Simulation summary

crystal  symmetry  case  method  remark  result  experimental value
monoclinic Cu2SiS3  -  +3% biaxial strain in the (001) plane, other dimensions held  r2SCAN  -  static dielectric constant ε0 10.2  -
Ag  -  +0.8% uniaxial strain along [111]  r2SCAN  -  ρph(300 K) in the ab plane 1.792 uOhm cm; ρc (phonon-limited, 300 K) 1.833 uOhm cm; EPC constant λ 0.143; mean free path of electrons at 300 K 48.73 nm  unstrained Ag (Fm-3m): resistivity = 1.6 μΩ cm (300 K), electron–phonon coupling constant = 0.1 (point-contact (transport-like) lambda, free-electron model, point-contact spectroscopy); unstrained Ag (fcc, Fm-3m): resistivity = 1.62 μΩ cm (293 K)
ordered Sr1.5Ca0.5Zn  P4/mmm, No. 123  -  HSE06  -  ΔHf -0.09 eV/atom  -
In4Ga2N3As3  Pmm2, No. 25  -  PBEsol  -  Debye characteristic temperature from elastic data 297.6 K  -
corundum-type V2O3  -  -2.4% biaxial strain in the (10-10) plane  PBEsol  doubtful; without LO-TO splitting  ω_max(Γ) 662 cm^-1  -
AlGa3Sb2PN  Pm, No. 6  -  WC  -  ΔHf -0.23 eV/atom  -
Sc5Co4Cu  P4/mmm  -  PET-OMat-S (machine-learned potential)  -  ΔHf -0.35 eV/atom  -
ZrTe2  R-3m, No. 166  -  SCAN+rVV10  -  near-Fermi-level density of states (DOS, window half-width ≈ 0.2 eV) 0.235 states/eV per atom; mean Fermi speed 4.495 10⁵ m/s  -
V4CN3  Pmm2  -  PBEsol  -  volume per atom 8.5 Å³/atom  -
Cd2Mg4TeSe5  P1, No. 1  -1% uniaxial strain along [001]  MACE-MPA-0 (machine-learned potential)  -  volume per atom 29.1 Å³/atom  -
Zr3Se4Te2  P-3m1  -  HSE06+D3(BJ)  -  ΔHf -1.37 eV/atom  -
LiAg2Ga3O6  C2/m  -  r2SCAN  -  calculated energy band gap 1.66 eV  -
As3P  P-1, No. 2  -  rVV10  -  ΔHf 0.04 eV/atom  -
GaIr2Ca2Si  P4mm, No. 99  -  TM  -  near-Fermi-level density of states (DOS, window half-width ≈ 0.2 eV) 0.457 states/eV per atom  -
SrO  F-43m, No. 216  on the lattice of BaO  HSE06+BSE  -  binding energy Eb of the lowest-energy direct exciton 0.698 eV; spectral position of the lowest-energy bright exciton 3.075 eV; index of refraction n at a wavelength of 589 nm accounting for electron-hole attraction 2.092  unstrained SrO (rock-salt, Fm-3m): refractive index = 1.87 (at 589 nm)
GaLi2  Cmcm, No. 63  -  r2SCAN  -  ΔHf -0.32 eV/atom  formation enthalpy = -73.8 kJ/mol (by direct reaction calorimetry)